{"formula": "Fe32AsS31", "sg": "P4mm, no. 99", "xc": "derived from a Pourbaix diagram (r2SCAN, with tabulated energies of ions and oxides)", "highest energy above the Pourbaix hull per Fe atom at pH 0 for potentials from −0.2 to 0.2 V [eV]": 0.86}
{"formula": "Fe13Si2", "sg": "P-1, no. 2", "xc": "derived from a Pourbaix diagram (r2SCAN, with tabulated energies of ions and oxides)", "highest energy above the Pourbaix hull per Fe atom at pH 0 for potentials from −0.2 to 0.2 V [eV]": 2.31}